DFT results

At the hybrid DFT (HSE06) level, GaInPSb [Pmm2, No. 25] (+3% strain along the [100] axis, no transverse cell relaxation) shows a minimum optical phonon frequency ω_min at the Γ point (imaginary modes negative) of 39.25 1/cm.
According to vdW-DF-cx, Pb₃MgS₄ [P3m1, No. 156] has a minimum optical phonon frequency ω_min at the Γ point (imaginary modes negative) of -29.52 1/cm.
According to HSE06+D3(BJ), RhBiI₆ [C2, No. 5] has a minimum optical phonon frequency ω_min at the Γ point (imaginary modes negative) of 21.24 1/cm.
According to DFT (PBEsol), half-Heusler TiIrAs [F-43m] (at 2 GPa) has a minimum optical phonon frequency ω_min at the Γ point (imaginary modes negative) of 207.8 1/cm.
At the DFT (r2SCAN) level, Zn₅CdS₄Te₂ [P3m1, No. 156] shows a minimum optical phonon frequency ω_min at the Γ point (imaginary modes negative) of 22.81 1/cm, a κl,avg (300 K) of 3.191 W m-1 K-1, a κph(300 K) perpendicular to the c axis of 3.924 W m-1 K-1 and an average lattice thermal conductivity of the isotopically pure crystal at room temperature of 3.263 W m-1 K-1.
According to DFT (r2SCAN), B₄P₂AsSb [Pmm2, No. 25] (at 15 GPa) has a minimum optical phonon frequency ω_min at the Γ point (imaginary modes negative) of 142.3 1/cm, a κl,avg (300 K) of 265.9 W m-1 K-1 and an average lattice thermal conductivity of the isotopically pure crystal at room temperature of 327.7 W m-1 K-1.
At the DFT (PBEsol) level, Nb2Pd2LiAg [Amm2] (on the lattice of Zr2Pd2LiAg) shows a minimum optical phonon frequency ω_min at the Γ point (imaginary modes negative) of -85.93 1/cm.
According to DFT (r2SCAN), NbTiHfN₃ [I4mm, No. 107] (at 4.5 GPa) has a minimum optical phonon frequency ω_min at the Γ point (imaginary modes negative) of 130.6 1/cm.
At the DFT (r2SCAN) level, BiLa₂O₂ [I4/mmm, No. 139] (+2.25% shear, axes [001] and [100]) shows a minimum optical phonon frequency ω_min at the Γ point (imaginary modes negative) of 58.25 1/cm.
At the DFT (r2SCAN) level, NbNa₂RbO₄ [I-42m, No. 121] shows a minimum optical phonon frequency ω_min at the Γ point (imaginary modes negative) of 105.8 1/cm, an average ε∞ of 2.733, a directionally averaged long-wavelength refractive index of 1.653 and a ne − no of 0.015.
At the DFT (LDA) level, SnS₂ [Ibam, No. 72] shows a minimum optical phonon frequency ω_min at the Γ point (imaginary modes negative) of 57.72 1/cm.
At the DFT (PBEsol) level, Ca2RuGaN [P4/mmm] shows a minimum optical phonon frequency ω_min at the Γ point (imaginary modes negative) of -37.19 1/cm.
At the DFT (PBEsol) level, CuY₂Ca [P4/mmm, No. 123] shows a minimum optical phonon frequency ω_min at the Γ point (imaginary modes negative) of 82.20 1/cm, a ρph(300 K) in the ab plane of 80.57 μΩ cm, a ρc (phonon-limited, 300 K) of 88.47 μΩ cm, an EPC constant λ of 0.518 and a mean free path of electrons at room temperature of 2.581 nm.
At the BEEF-vdW level, Ag₂PtNiO₄ [P2/m, No. 10] (uniaxial strain ε = +3% along [010]) shows a minimum optical phonon frequency ω_min at the Γ point (imaginary modes negative) of 22.46 1/cm.
At the PET-OMat-S (machine-learned potential) level, Pb₃Ge₂Si [P3m1, No. 156] (remark: metallic, and in good metals electrons carry most of the heat; the lattice part leaves out scattering by electrons, so may be too high) shows a minimum optical phonon frequency ω_min at the Γ point (imaginary modes negative) of 33.80 1/cm, a κl,avg (300 K) of 7.541 W m-1 K-1, a κph(300 K) perpendicular to the c axis of 7.537 W m-1 K-1, a c-axis phonon thermal conductivity κph at room temperature of 7.547 W m-1 K-1 and an average lattice thermal conductivity of the isotopically pure crystal at room temperature of 7.628 W m-1 K-1.
According to PET-MAD-S 1.6 (machine-learned potential), Al₂GaSbP₂ [Cm, No. 8] has a minimum optical phonon frequency ω_min at the Γ point (imaginary modes negative) of 81.35 1/cm.
According to hybrid DFT (HSE06), Ba3OS2 [P-3m1] has a minimum optical phonon frequency ω_min at the Γ point (imaginary modes negative) of 51.68 1/cm.
According to DFT (PBEsol), cubic TiSrO₃ (+3.38% shear, axes [110] and [001]) has a minimum optical phonon frequency ω_min at the Γ point (imaginary modes negative) of -100.5 1/cm, an average ε∞ of 6.321 and a directionally averaged long-wavelength refractive index of 2.514. In experiments on unstrained TiSrO3 (cubic perovskite, Pm-3m), the electronic permittivity is 5.1 (single crystal, ellipsometry) and the refractive index is 2.38 (at 633 nm, 298 K).
At the DFT (r2SCAN) level, Sn₂Pb₂MgSe₅ [R3m, No. 160] (in the unit cell of MgCd₂Sn₂Se₅) shows a minimum optical phonon frequency ω_min at the Γ point (imaginary modes negative) of 43.93 1/cm.
According to DFT (PBEsol), TaZrLaO₆ [P-31c, No. 163] has a minimum optical phonon frequency ω_min at the Γ point (imaginary modes negative) of 70.06 1/cm, an average ε∞ of 4.582, a directionally averaged long-wavelength refractive index of 2.140 and a ne − no of -0.194.
At the SevenNet-0 (machine-learned potential) level, GaPdO₂ [R-3m, No. 166] shows a minimum optical phonon frequency ω_min at the Γ point (imaginary modes negative) of 94.60 1/cm.
According to DFT (r2SCAN), LiKSO4 [I-4] (on the lattice of LiAgSO4) has a minimum optical phonon frequency ω_min at the Γ point (imaginary modes negative) of -89.20 1/cm, an average ε∞ of 2.142, a directionally averaged long-wavelength refractive index of 1.463 and a ne − no of -0.002. Experiment gives unstrained LiKSO4 (II, P63) a size of the birefringence of 0.0006 (at 546.1 nm). Experiment gives unstrained LiKSO4 (hexagonal, P63) a refractive index of 1.4723 (at 589 nm, in the basal plane).
At the DFT (r2SCAN) level, ScZrTi2P2 [I4mm] shows a minimum optical phonon frequency ω_min at the Γ point (imaginary modes negative) of 169.1 1/cm.
According to PET-OMAD-S (machine-learned potential), LaScPt2Zn [I-4m2] (-3% biaxial strain in the (001) plane) has a minimum optical phonon frequency ω_min at the Γ point (imaginary modes negative) of 71.73 1/cm.
According to hybrid DFT (HSE06), Ga₂CaSe₄ [P-42m, No. 111] has a minimum optical phonon frequency ω_min at the Γ point (imaginary modes negative) of 66.02 1/cm.
According to DFT (r2SCAN), Al₃B₂P₅ [R3m, No. 160] has a minimum optical phonon frequency ω_min at the Γ point (imaginary modes negative) of 80.61 1/cm, a κl,avg (300 K) of 30.86 W m-1 K-1, a κph(300 K) perpendicular to the c axis of 33.49 W m-1 K-1 and an average lattice thermal conductivity of the isotopically pure crystal at room temperature of 31.06 W m-1 K-1.
According to DFT (r2SCAN), Sn3S2Se [Immm] (on the lattice of Pb3S2Se) has a minimum optical phonon frequency ω_min at the Γ point (imaginary modes negative) of -124.2 1/cm.
According to vdW-DF-C09, CuIr₃ [P4/mmm, No. 123] has a minimum optical phonon frequency ω_min at the Γ point (imaginary modes negative) of 110.2 1/cm.
At the DFT (LDA) level, COS [R3m, No. 160] (at 3 GPa) shows a minimum optical phonon frequency ω_min at the Γ point (imaginary modes negative) of 162.7 1/cm.
At the r²SCAN+D3(BJ) level, Se [P3₁21, No. 152] (+2.25% shear, axes [11-20] and [0001]) shows a minimum optical phonon frequency ω_min at the Γ point (imaginary modes negative) of 106.9 1/cm.
According to DFT (r2SCAN), NbP₂ [C2/m, No. 12] (uniaxial strain ε = +2.4% along [010]) has a minimum optical phonon frequency ω_min at the Γ point (imaginary modes negative) of 168.7 1/cm.
At the hybrid DFT (HSE06) level, CdCu₂SiS₂Te₂ [C2, No. 5] (+2% strain along the [001] axis, no transverse cell relaxation) shows a minimum optical phonon frequency ω_min at the Γ point (imaginary modes negative) of 53.88 1/cm.